formula; space group; system; measured; theory; result
monoclinic zirconium oxide; P2_1/c; under uniaxial strain of +1.2% in the [100] direction; "ZrO2 (P21/c): a = 5.148, b = 5.203, c = 5.316 Å (on the paper's own axes); unstrained ZrO2 (baddeleyite, P21/c): density = 5.85 g/cm³"; DFT-PBEsol; "cell parameter a 5.193 Å; lattice parameter b 5.190 Å; c lattice constant 5.298 Å; theoretical density 5.822 g cm⁻³; ⟨dNN⟩ 2.087 Å; shortest Zr nearest-neighbour distance 2.054 Å"
Bi2Sb2Se3Te3; Cm; (001) in-plane biaxial strain of +1.5%; -; PBE+D3(BJ); "cell parameter a 20.00 Å; lattice parameter b 4.261 Å; c lattice constant 7.194 Å; theoretical density 7.014 g cm⁻³; ⟨dNN⟩ 2.921 Å; shortest Bi nearest-neighbour distance 2.897 Å"
CuNiMn4O8; F-43m; -; -; DFT-PBEsol; "cell parameter a 8.121 Å; theoretical density 5.828 g cm⁻³; ⟨dNN⟩ 1.928 Å"
Si6Ge3CSn2; P1; -; -; DFT-PBEsol; "cell parameter a 6.696 Å; lattice parameter b 6.699 Å; c lattice constant 6.721 Å; theoretical density 4.289 g cm⁻³; ⟨dNN⟩ 2.221 Å; shortest C nearest-neighbour distance 1.944 Å"